Simulation summary

According to HSE, monoclinic Hg1 Mo1 O4 (space group C2/c) has a net spin moment of 0.00 μB per atom.
At the r²SCAN level, the (001) facet of tetragonal Ba3 F2 In2 O5 (space group I4/mmm) shows an E$_{surf}$ of 0.34 J/m2.
At the r²SCAN level, a neutral v$_{N}$ center in rhombohedral N2 Zr3 (space group R$\bar{3}$c) (N-rich regime) shows an E$_f$ of 3.89 eV.
At the r²SCAN level, the (001) surface of La3Sn4 (space group Cmcm) shows a WF of 3.65 eV.
According to r2SCAN+rVV10, Ga2VO4 (space group Imma) has a net spin moment of 0.00 μB per atom.
According to r²SCAN, CuAu-type MgIn has an atomic volume of 22.7 Å³ per atom. In experiments on MgIn (P4/mmm), the volume is 23.03 Å³/atom (diffraction).
At the GGA-PBEsol level, orthorhombic Bi1 Sc3 Te2 (space group Cmcm) shows a crystal density of 6.53 g/cc, an energy relative to competing phases of -3 meV per atom and a N(E$_F$) of 0.58 per eV per atom.
At the r2SCAN+rVV10 level, Cu7Si (space group P-6m2) shows a computed electronic band gap of 0.00 eV.
According to r2SCAN+rVV10, NaNbSe2 (space group P63/mmc) has a computed electronic band gap of 0.69 eV.
According to r²SCAN, the (110) surface of YGa15Al16As32 (space group I-42m) has an E$_{surf}$ of 0.77 J/m2.
At the RPBE level, the (001) facet of tetragonal Se2 Tb1 (space group P4/nmm) shows an E$_{ads}$(C) from RPBE of 5.25 eV.
According to r²SCAN, triclinic C3 Cu2 Se3 (space group P$\bar{1}$) has a shear modulus μ of 20 GPa and a tensile modulus of 52 GPa.
At the r2SCAN+rVV10 level, CdBeS2 (space group Pna21) shows an ECS flatness of 1.02, an area-weighted mean surface energy from the Wulff construction of 0.716 J/m2 and a nanoparticle formation energy (size 5 nm) of -0.882 eV per atom.
At the HSE level, trigonal Al4 Ga2 O9 (space group P$\bar{3}$c1) shows a computed min. direct gap of 6.74 eV.
According to HSE, monoclinic Y$_2$MoO$_6$ has a formation energy from the elements of -3.02 eV per atom.
At the r2SCAN+rVV10 level, cubic ordered Mg$_{0.25}$Zn$_{0.75}$Te (space group P$\bar{4}$3m) shows a net spin moment of 0.00 μB per atom.